DFT results

DFT (r2SCAN) gives NiAl8Si7O28 (P1) a formation energy of -2.95 eV/atom. DFT (r2SCAN) predicts that L11 PtCu (R-3m) has a formation energy of -0.19 eV/atom. r²SCAN+U predicts that gamma-lithium iron(III) oxide (I4_1/amd) has a formation energy of -1.95 eV/atom. Measurements on LiFeO2 (cubic, Fm-3m) find a formation enthalpy of -769 kJ/mol (298 K). DFT (r2SCAN) predicts that TaNb4W4 (I4/mmm) has a formation energy of -0.04 eV/atom. HSE06+D3 gives HgAu2GeTe2Se2 (C2) a formation energy of -0.07 eV/atom. DFT (r2SCAN) predicts that NiZnBi (F-43m) has a formation energy of -0.02 eV/atom. DFT (r2SCAN) gives CaNb4O11 (P6_322) a formation energy of -3.02 eV/atom. HSEsol predicts that Sc23MoSe24S24 (P1) has a formation energy of -1.65 eV/atom. r²SCAN+rVV10 predicts that Er3CuGeS7 (P6_3) has a formation energy of -1.69 eV/atom. r²SCAN+rVV10 predicts that BaNbO2N (P4/mmm) has a formation energy of -2.54 eV/atom. DFT (r2SCAN) predicts that YCuIn (P-62m) has a formation energy of -0.50 eV/atom. r²SCAN+rVV10 predicts that Ca2IrB (R3m) has a formation energy of -0.44 eV/atom. DFT (r2SCAN) predicts that Ti2ZnN (R-3m) has a formation energy of -1.14 eV/atom. r²SCAN+rVV10 predicts that Ag3SiSe4 (I-42m) has a formation energy of -0.23 eV/atom. DFT (r2SCAN) gives Ca2Pd9As3 (C2/c) a formation energy of -0.63 eV/atom. r²SCAN+rVV10 gives Ag16Hg7Sn8VSe32 (P1) a formation energy of -0.27 eV/atom. DFT (r2SCAN) predicts that strontium zirconium selenide (SrZrSe3) (Pnma) has a formation energy of -1.89 eV/atom. r²SCAN+rVV10 gives Ra3SrTi4O12 (I4mm) a formation energy of -3.40 eV/atom. DFT (r2SCAN) gives MoAl5 (P6_322) (no spin) a formation energy of -0.27 eV/atom. r²SCAN+rVV10 gives Sc2Co (I4/mcm) a formation energy of -0.13 eV/atom. Experimentally, Sc2Co (I4/mcm) has a formation enthalpy of -80.09 kJ/mol, or -0.2767 eV/atom (powder, direct synthesis calorimetry). DFT (r2SCAN) predicts that BaMg3In9 (C2/m) has a formation energy of -0.22 eV/atom. DFT (r2SCAN) predicts that Ba24RhMo7O48 (P-1) has a formation energy of -2.73 eV/atom. r²SCAN+rVV10 predicts that SrMg2Ag4 (I4/mmm) has a formation energy of -0.21 eV/atom. DFT (r2SCAN) predicts that Th2Cu7Ga3 (P2/m) has a formation energy of -0.34 eV/atom. DFT (r2SCAN) predicts that Mo2Ga2C (P6_3/mmc) has a formation energy of -0.15 eV/atom. r²SCAN+rVV10 predicts that RbV5Se8 (C2/m) has a formation energy of -1.08 eV/atom. r²SCAN+rVV10 gives paraelectric antimony sulfoiodide a formation energy of -0.38 eV/atom. In experiments on SbSI (phase not stated), the formation enthalpy is -25.4 kcal/mol (vapour pressure measurement). DFT (r2SCAN) gives Ni3Pt4Al (I4/mmm) a formation energy of -0.42 eV/atom. DFT (r2SCAN) predicts that Ni7Ir3 (C2/m) has a formation energy of 0.04 eV/atom. DFT (PBEsol) gives Sc5Si3 (P6_3/mcm) a formation energy of -0.82 eV/atom. In the lab, it shows a formation enthalpy of -719.1 kJ/mol (solute-solvent drop calorimetry at 1473 K). DFT-LDA predicts that CaLa3Te4 (Cmmm) has a formation energy of -1.62 eV/atom. DFT (r2SCAN) gives Pt2NiSn (I4/mmm) a formation energy of -0.31 eV/atom.